Simulation summary

CaH5MgRh (P42mc, No. 105) by r2SCAN meta-GGA -> mass density 3.41 g cm⁻³, formation energy with respect to competing phases 31 meV atom⁻¹, cohesive energy 3.12 eV/atom
GaHO2 (R3m, No. 160) by r2SCAN meta-GGA -> atomic volume 9 Å3/atom; vs measured: GaHO2 (Pnma): volume = 8.21 Å³/atom (303 K, diffraction)
Tl8V2O9 (R-3m) by r2SCAN meta-GGA -> mass density 7.30 g cm⁻³, formation energy with respect to competing phases 106 meV atom⁻¹, cohesive energy 4.13 eV/atom
RbMn2ScTe4 (Fmm2) by r²SCAN+rVV10 -> theoretical Eg^dir 1.46 eV
Ruddlesden-Popper O4Sr2Ti (I4/mmm, No. 139) by HSE06 hybrid DFT -> theoretical Eg^dir 3.76 eV, mass density 5.05 g cm⁻³, formation energy with respect to competing phases -11 meV atom⁻¹; vs measured: density = 4.7 g/cm³
Fe2NaO3 (P-1, No. 2) by r2SCAN meta-GGA -> atomic volume 10 Å3/atom; vs measured: Fe2NaO3 (P-3m1): volume = 10.42 Å³/atom (diffraction)
K5Pb3As3 (Pnma) by r²SCAN+rVV10 -> magnetic moment per atom 0.0 μB per atom
chalcopyrite BCuS2 by r2SCAN meta-GGA -> high-frequency dielectric constant ε∞ (r2SCAN) 7.79
F9KZr2 (P-3m1, No. 164) by DFT (PBE) -> atomic volume 22 Å3/atom
K3Mn2OsH9 (P63/mmc) by r²SCAN+rVV10 -> formation energy from the elements -0.2 eV/atom
TaMn (Pm-3m) by r2SCAN meta-GGA -> mass density 13.87 g cm⁻³, formation energy with respect to competing phases -50 meV atom⁻¹, cohesive energy 5.72 eV/atom, density of states at the Fermi energy 0.22 per eV per atom
Ba2Cr2SSe3 (Pm, No. 6) by DFT (PBE) -> maximum atomic magnetic moment μ_max 2.96 μB, spontaneous magnetization 0.00 T, E(lowest non-FM order) − E(FM) -294 meV per magnetic atom
BaO (P4/nmm) by r²SCANh -> formation energy from the elements -2.6 eV/atom; vs measured: BaO (Fm-3m): formation enthalpy = -548 kJ/mol, or -2.84 eV/atom (quoted experimental value)
PdScSn (P-62c, No. 190) by r2SCAN meta-GGA -> formation energy from the elements -0.9 eV/atom
CaF6U (P21/m, No. 11) by r²SCAN+U -> mass density 6.32 g cm⁻³
Hf2O7Y2 (Cc, No. 9) by r2SCAN meta-GGA -> atomic volume 13 Å3/atom
CuTaTe3 (Pnma, No. 62) by r²SCAN+D4 -> mass density 7.88 g cm⁻³, formation energy with respect to competing phases 16 meV atom⁻¹, density of states at the Fermi energy 0.14 per eV per atom
TlSr2MnO5 (Ima2) by r²SCAN+U -> atomic volume 14 Å3/atom
Li4B3N3Se2 (R32) by r2SCAN meta-GGA -> incompressibility 56 GPa
B2BaO4 (Pbcn, No. 60) by r2SCAN meta-GGA -> magnetic moment per atom 0.0 μB per atom
KMnVO4 (R-3) by r²SCAN+U -> formation energy from the elements -2.4 eV/atom
CsCuMn2S3 (Fmmm) by DFT (PBE) -> magnetic moment per atom 0.0 μB per atom
F2O4SSr2 (C2, No. 5) by HSE06 hybrid DFT -> theoretical VBM–CBM gap 7.1 eV
Al3ClNa4O12Ti3 (P-43n, No. 218) by r2SCAN meta-GGA -> mass density 2.32 g cm⁻³, formation energy with respect to competing phases 36 meV atom⁻¹, cohesive energy 5.74 eV/atom